First-principles data

[DFT (r2SCAN)] TaIrNiZn (I-4m2), substitutional Pt impurity at the Ir site (PtIr), 1 in 8: a = 3.913 Å, c = 7.267 Å, ⟨d⟩ from the doped site to its 12 NNs = 2.714 Å, change in cell volume per atom = 0.348 %
[DFT (r2SCAN)] Zr3Ir2NiZn2Ga (Cm), Hf substituting for Zr (site 1 of 2), 1 in 9: a = 7.125 Å, cell length b = 12.40 Å, c = 3.363 Å, ⟨d⟩ from the doped site to its 13 NNs = 2.963 Å, change in cell volume per atom = -0.228 %
[DFT (r2SCAN)] B₅N₃As₂ (Cm), substitutional Si impurity at the As site (SiAs) (site 1 of 2), 1 in 6: a = 9.545 Å, cell length b = 2.834 Å, c = 7.197 Å, ⟨d⟩ from the doped site to its 4 NNs = 1.965 Å, change in cell volume per atom = -1.351 %
[DFT (r2SCAN)] InAl₄PAs₄ (Imm2), substitutional Si impurity at the Al site (SiAl) (site 2 of 4), 1 in 20: a = 4.033 Å, cell length b = 4.035 Å, c = 28.58 Å, ⟨d⟩ from the doped site to its 4 NNs = 2.393 Å, change in cell volume per atom = -0.594 %
[DFT (r2SCAN)] Ti₈Ru₃Pd (P4/mmm): a = 3.077 Å, c = 19.44 Å
[DFT (r2SCAN)] Sn₇Si₅ (Pm): a = 7.481 Å, cell length b = 4.317 Å, c = 10.52 Å
[DFT (r2SCAN)] SrBi₂Al₂O₇ (R32), substitutional Si impurity at the Al site (SiAl), 1 in 8: a = 5.421 Å, c = 23.17 Å, ⟨d⟩ from the doped site to its 4 NNs = 1.636 Å, change in cell volume per atom = -1.282 %
[DFT (r2SCAN)] Ni3ZnN (Pm-3m): a = 3.730 Å [experiment: a = 3.765 Å (298 K, powder X-ray diffraction)]